According to PET-OMat-S (machine-learned potential), InGa3BAs5 [R3m] has a V/N of 22.9 Å³/atom.
At the DFT (LDA) level, alpha-AgGaO2 [R-3m] shows a V/N of 11.7 Å³/atom. As measured, AgGaO2 (Pna21) has a volume of 13.59 Å³/atom (293 K, diffraction).
According to PET-MAD-S 1.6 (machine-learned potential), orthorhombic MgSiN2 has a V/N of 10.6 Å³/atom.
According to DFT (r2SCAN), Sb3O4Br [P4/mmm] has a V/N of 16.6 Å³/atom.
At the PET-OMat-S (machine-learned potential) level, Ga5AlN6 [Cmmm] shows a V/N of 9.6 Å³/atom.
At the hybrid DFT (HSE06) level, MgHgBeS3 [Imm2] (under biaxial strain of -4.5% in the (001) plane) shows a V/N of 19.6 Å³/atom.
At the rSCAN level, MoAs [P-6m2] shows a V/N of 16.1 Å³/atom.
According to DFT (PBEsol), BaLaNO [R3m] has a V/N of 19.4 Å³/atom.
At the DFT (r2SCAN) level, ordered FrCdBr0.5Cl2.5 [Amm2] shows a V/N of 32.4 Å³/atom.
At the DFT (LDA) level, ordered Mg0.25Zn0.75O [R3m] shows a V/N of 11.6 Å³/atom.
At the DFT (r2SCAN) level, ordered Cd0.75Hg0.25Se0.625Te0.375 [P3m1] shows a V/N of 31.3 Å³/atom.
According to hybrid DFT (HSE06), K2CdGeCl6 [R3] has a V/N of 28.0 Å³/atom.
At the Tersoff (force field) level, 21R-SiC (+3.6% uniaxial deformation along [1-100]) shows a V/N of 10.6 Å³/atom. In the lab, unstrained SiC (P3m1) shows a volume of 10.34 Å³/atom (diffraction).
At the PET-OMat-S (machine-learned potential) level, SnGe4C [I-4m2] (at 3 GPa) shows a V/N of 20.4 Å³/atom.
According to SOGGA, LaAgZnSb2 [P3m1] has a V/N of 25.7 Å³/atom.
At the BEEF-vdW level, LiBa4B3N6 [Im-3m] shows a V/N of 17.7 Å³/atom.
At the PET-MAD-S 1.6 (machine-learned potential) level, TaNbAg [P4/nmm] shows a V/N of 17.7 Å³/atom.
According to DFT (r2SCAN), TaAl [P-6m2] has a V/N of 17.0 Å³/atom.
According to DFT (PBEsol), PNO [Cc] (under biaxial strain of +3% in the (001) plane) has a V/N of 13.3 Å³/atom.
According to r²SCAN-L, Nb2TiAu2 [I4/mmm] has a V/N of 17.6 Å³/atom.
According to DFT (r2SCAN), SrCaAuAs [F-43m] has a V/N of 25.7 Å³/atom.
At the hybrid DFT (HSE06) level, Zr2WV3 [R-3m] shows a V/N of 16.8 Å³/atom.
According to HSEsol, NiB [Cmcm] has a V/N of 7.7 Å³/atom. In the lab, it shows a volume of 8.02 Å³/atom (diffraction).
According to r²SCAN+D3(BJ)-ATM, tetradymite-type Bi2Te2Se [R-3m] has a V/N of 33.2 Å³/atom.